* (100)-oriented monoclinic Sr2Pt2In surface (C2/c, monoclinic), 14.9 Å film: r2SCAN+D3(BJ)-ATM electronic density of states near the Fermi level (within about 0.2 eV) 0.471 states/eV per atom
* tetragonal YPdAl5 (P4/mmm, tetragonal), neutral N_{i} center, 28-atom cell, from the pure elements: DFT (r2SCAN) ΔE_f -0.9 eV
* monoclinic Y6ScInN8 (P2/m, monoclinic): DD-r2SCANH calculated maximum gap around the Fermi energy 1.424 eV, calculated ε(lowest unoccupied) − ε(highest occupied) 1.424 eV
* cubic WAl12 (Im-3, cubic), Rh_{W} center, 1 in 4: rev-vdW-DF2 (remark: doubtful) electronic density of states near the Fermi level (within about 0.4 eV) 0.298 states/eV per atom
* rhombohedral magnesium orthogermanate (R-3, rhombohedral): SCAN0 calculated maximum gap around the Fermi energy 6.268 eV, calculated ε(lowest unoccupied) − ε(highest occupied) 6.268 eV [measured: Mg2GeO4 (spinel, Fd-3m): optical gap = 5.1 eV (film, spectroscopic ellipsometry)]
* orthorhombic Sr2ZnO3 (Immm, orthorhombic), P_{O} center (next to 1 Zn), 1 in 15: DFT (PBEsol) (remark: doubtful) calculated maximum gap around the Fermi energy 0.780 eV
* cubic Ge3P4 (P-43m, cubic), neutral V_{P} center, 28-atom cell, Ge-rich: DFT (LDA) (remark: doubtful: it includes the strain energy of another functional's geometry) ΔE_f 1.8 eV
* (100)-oriented orthorhombic Ca3Al2Si2 surface (Immm, orthorhombic), 10.2 Å film: DFT (PBEsol) surface energy 1.2 J/m^2
* rhombohedral Pd3Au3Ag3InSn5 (R3, rhombohedral): PBEsol+DMFT largest long-lived d-shell local moment in the paramagnetic state 0.019 μB, largest instantaneous d-shell magnetic moment 0.675 μB, quasiparticle mass enhancement 1.005
* (010)-oriented monoclinic Bi3SeS3 surface (P2_1/m, monoclinic), 7.7 Å film: rev-vdW-DF2 calculated smallest direct gap 0.530 eV
* FeRh4 (I4/mmm), neutral N interstitial, 25-atom cell, Rh-rich: DFT (r2SCAN) (remark: not the ground state) ΔE_f 0.8 eV
* Ti3Ge (I4/mmm), Ga substituting for Ge, 1 in 9: hybrid DFT (HSE06) substitution energy E_sub 0.3 eV
* Ca3Mg4Sc (P4/mmm), (110) surface, 10.7 Å film: DFT (PBEsol) work function Φ 3.3 eV
* trigonal Hf3TiS4Se4 (P-3m1, trigonal), Cl_{S} center (site 2 of 2), 1 in 12: HSE06+D3(BJ) (remark: doubtful: it includes the strain energy of another functional's geometry) substitution energy E_sub 0.3 eV
* tetragonal TaV2W3 (P4/mmm, tetragonal): DFT (r2SCAN) electronic density of states near the Fermi level (within about 0.4 eV) 0.805 states/eV per atom
* (110)-oriented cubic LiCaCoH6 surface (F-43m, cubic), 4.7 Å film: DFT (LDA) calculated bandgap energy 2.2 eV
* Sr2RuRhSi2 (P-4m2), Ge substituting for Si, 12.5% Ge: DFT (r2SCAN) (remark: doubtful: it relaxed to a cell whose proportions differ from the given one's by over 8%) electronic density of states near the Fermi level (within about 0.4 eV) 0.506 states/eV per atom
* Sr4HgPb2 (R-3m): DFT (PBEsol) (remark: doubtful: the gap is so narrow that the bands may be crossed or inverted) calculated bandgap energy 0.1 eV
* Sc6Zr3SO2 (C2/m): DFT (PBEsol) atomic volume 18 Å³ per atom
* MnFe2Al3, (101)-cut slab, about 8 Å thick ({310} on the underlying cubic axes), with In for the outermost Al: AM05 electronic density of states near the Fermi level (within about 0.2 eV) 1.098 states/eV per atom, spin polarization around the Fermi energy -53.61 %, largest local magnetic moment (spin contribution) 2.742 μB
* Hf2Nb3C5 (C2/m): SOGGA electronic density of states near the Fermi level (within about 0.4 eV) 0.298 states/eV per atom
* BaHgSnS4 (Ama2): hybrid DFT (HSE06) calculated maximum gap around the Fermi energy 2.930 eV, calculated ε(lowest unoccupied) − ε(highest occupied) 2.930 eV [measured: band gap = 2.77 eV (powder)]
* (001)-oriented monoclinic Ca3Pt4Ga2 surface (C2/m, monoclinic), 16.9 Å film: SevenNet-l3i5 (machine-learned potential) surface energy 0.8 J/m^2
* tetragonal Zr2Cu2GeSiP2 (P-4m2, tetragonal): hybrid DFT (HSE06) electronic density of states near the Fermi level (within about 0.4 eV) 0.113 states/eV per atom